Calculated properties

formula & symmetry & case & measured & method & remark & result \\
\hline
layered perovskite KLaTiO4 & - & at a pressure of 7.5 GPa & - & GGA-PBEsol & - & static relative permittivity 19.0 \\
Sc2Ni2N3Cl3 & P-6m2 & - & - & LDA & doubtful & density of states N(E) averaged over approximately EF ± 0.2 eV 0.412 states/eV per atom; spin polarization P close to the Fermi level 30.94 % \\
Sc5In2N7 & C2/m, monoclinic & - & - & GGA-PBE & - & calculated band gap Eg 0.90 eV \\
Ir3Ni3GeSi2 & P-6 & -1.5% biaxial strain in the (0001) plane & - & PET-OMat-S (machine-learned potential) & - & strain energy 4.130 meV per atom; mean in-plane stress σ∥ (positive = tensile) -3.622 GPa \\
BaSrZr2O6 & Amm2 & - & - & GGA-PBE & - & calculated band gap Eg 3.26 eV \\
MgSnN2 & R3m & +3% biaxial strain in the (11-20) plane & - & LDA & - & lowest zone-center optical phonon frequency (negative if imaginary) 114.6 cm⁻¹ \\
RuPdGe & P4/nmm, tetragonal & - & - & LDA & - & density of states N(E) averaged over approximately EF ± 0.2 eV 1.220 states/eV per atom \\
Mg2ZrTiO6 & I4mm, tetragonal & - & - & GGA-PBEsol & - & density ρ 3.542 g/cm3; mean distance to the closest neighbouring atom 1.915 Å; a-axis length 5.335 Å; c lattice constant 9.348 Å; average distance from the Mg site to its 4 nearest neighbors 2.073 Å \\
Cs2Pb2Cl3Br3 & P-4m2, tetragonal & +2% (001) biaxial strain & - & GGA-PBEsol & - & hole effective mass (harmonic mean over directions) 0.207 m_e \\
germanium disulphide & - & freestanding sheet & - & PBE+SOC & - & calculated band gap Eg 1.52 eV \\
Si2CGe & P-4m2, tetragonal & +2% (001) biaxial strain & - & GGA-PBE & - & density of states N(E) averaged over approximately EF ± 0.2 eV 0.140 states/eV per atom; strain energy 5.396 meV per atom; mean in-plane stress σ∥ (positive = tensile) 3.031 GPa \\
scandium orthotantalate & P-4m2, tetragonal & at a pressure of 10 GPa & - & LDA (VWN) & - & hole effective mass (harmonic mean over directions) 1.119 m_e \\
Cs6O2ICl & P-6m2, hexagonal & - & - & LDA & - & enthalpy of formation -1.52 eV atom⁻¹ \\
InGaO3 & R3c, rhombohedral & +3% equibiaxial strain in (0001), other strain components zero & - & GGA-PBEsol & without LO-TO splitting & highest optical phonon frequency at Γ 572 cm⁻¹ \\
Sn2S3Se & Cm, monoclinic & Cm atomic arrangement with 42% mixed pairs & - & r2SCAN+rVV10 & - & total energy minus that of the Cm configuration in which 38% of pairs are unlike -0.114 meV per atom \\
CdGe2I6 & P-3m1 & +3% biaxial strain in the (0001) plane & - & rev-vdW-DF2 & - & volume 37.3 Å^3/atom \\
HfTi4C2N3 & Imm2, orthorhombic & +1% (001) biaxial strain & - & PET-OMat-S (machine-learned potential) & - & volume 10.5 Å^3/atom \\
η2-AlCu & C2/m, monoclinic & starting from the P-1 structure & formation enthalpy -9.5 kcal/mol, or -0.206 eV/atom (298 K) & r²SCAN & - & enthalpy of formation -0.24 eV atom⁻¹ \\
galena (lead monosulfide) & - & shear strain of +2.4% between the [001] and [110] directions & unstrained PbS (Fm-3m): highest zone-centre phonon 65 cm⁻¹ (at 300 K) & PET-MAD-S 1.6 (machine-learned potential) & without LO-TO splitting & highest optical phonon frequency at Γ 78 cm⁻¹ \\
YSc4N5 & C2/m, monoclinic & - & - & MACE-MPA-0 (machine-learned potential) & - & lowest zone-center optical phonon frequency (negative if imaginary) 166.9 cm⁻¹ \\
Fe4Co3Ni & Im-3m & - & - & GGA-PBEsol & - & compression modulus 221 GPa \\
thallium monochloride & Pm-3m, cubic & - & shear modulus 9.43 GPa (CsCl type, 298 K, Hill average from single-crystal constants, ultrasonic pulse), Young's modulus 25 GPa, Poisson's ratio 0.33 (CsCl type, 300 K, Hill average from single-crystal constants, ultrasonic pulse), longitudinal speed of sound 2.271 km/s (CsCl type, 298 K, Hill average from single-crystal constants, ultrasonic pulse) & LDA & - & modulus of rigidity (Hill average) 14.18 GPa; modulus of elasticity (Hill average) 37.76 GPa; relative energy (rocksalt phase = 0) -24.64 meV per atom; Poisson's ratio (Hill) 0.331; polycrystalline longitudinal sound velocity 2.687 km s⁻¹ \\
Cs2InFeF6 & Fm-3m & - & - & PBE+U & - & enthalpy of formation -2.72 eV atom⁻¹ \\
Ti2Nb3VN6 & Cm, monoclinic & -3% (001) biaxial strain & - & GGA-PBE & - & a-axis length 9.446 Å; unit-cell edge length b 4.186 Å; c lattice constant 6.226 Å; density ρ 7.203 g/cm3; mean distance to the closest neighbouring atom 2.063 Å; minimum first-shell coordination distance d_min of N 2.005 Å \\
CoPdSi2 & P21, monoclinic & +3% [010] uniaxial strain, lateral dimensions fixed & - & GGA-PBEsol & - & mean distance to the closest neighbouring atom 2.392 Å; minimum first-shell coordination distance d_min of Si 2.367 Å; longest Si bond length in the first coordination shell 2.990 Å \\
Li2As3 & C2/m, monoclinic & - & - & rev-vdW-DF2 & - & hole effective mass (harmonic mean over directions) 0.544 m_e \\
Al & Im-3m & - & - & r2SCAN+rVV10 & - & density of states N(E) averaged over approximately EF ± 0.2 eV 0.388 states/eV per atom; ⟨vF⟩ 16.53 10⁵ m/s \\
Cu3VSeS3 & R3m, rhombohedral & +2.25% equibiaxial strain in (0001), other strain components zero & - & SevenNet-l3i5 (machine-learned potential) & - & strain energy 5.507 meV per atom; mean in-plane stress σ∥ (positive = tensile) 1.847 GPa \\
MoReSe4 & - & freestanding sheet & - & GGA-PBEsol & - & enthalpy of formation -0.42 eV atom⁻¹ \\
Hf3NbO8 & P4/mmm, tetragonal & - & - & MACE-MPA-0 (machine-learned potential) & - & volume 10.8 Å^3/atom \\
TiMo2NbO8 & C2/m & - & - & BLYP & not the ground state & calculated band gap Eg 0.00 eV \\
Hf2CoNi2Si4 & Imm2 & at 5 GPa & - & GGA-PBE & - & a-axis length 3.859 Å; unit-cell edge length b 6.457 Å; c lattice constant 10.82 Å; density ρ 7.952 g/cm3; mean distance to the closest neighbouring atom 2.388 Å; minimum first-shell coordination distance d_min of Co 2.296 Å \\